BaBi2Se4 [R-3m] / HSE06 hybrid DFT / calculated least direct gap: 1.13 eV
Y₂AuGaO₅ [P31m, No. 157] / HSE06 hybrid DFT / calculated band gap: 3.38 eV
SrBiZnVO₆(101) surface [Pnma, No. 62] / r2SCAN meta-GGA / surface energy: 0.69 J/m2
Na₂TeO₄ [Pbcn, No. 60], Cu interstitial (Cuᵢ) / revTPSS / change of the cell's net moment with one Cu atom added: 1 μB
HfV3C [Pnma] / r2SCAN meta-GGA / shear modulus: 109 GPa / Young's modulus: 277 GPa
Hg₂Al₄GeSiAs₈ [C2, No. 5] / r2SCAN+rVV10 / net moment: 0.00 μB/atom
CdNiF₆ [R3̄, No. 148] / r2SCAN+rVV10 / energy of formation: -2.06 eV/atom
Ti20S21 [Pmm2] / r2SCAN+rVV10 / barrier to sliding: 12.07 meV/Å² / barrier to sliding, at the harder gap if there are two: 12.07 meV/Å²
Zn₂ZrTiN₄ [P3m1, No. 156] / HSEsol / calculated band gap: 2.45 eV
CsGaSe₂-mC16 / r2SCAN+rVV10 / density: 4.50 g/cm³ / energy above competing phases: 24 meV/atom / cohesive energy: 3.46 eV/atom
BiRhHf15Ti7O48 [Cmm2] / r2SCANh / volume: 11.8 Å³/atom
La₂Mo₂O₇ [Pnnm, No. 58] / r2SCAN+U / volume: 13.4 Å³/atom; vs experimental value: volume = 13.05 Å³/atom (diffraction)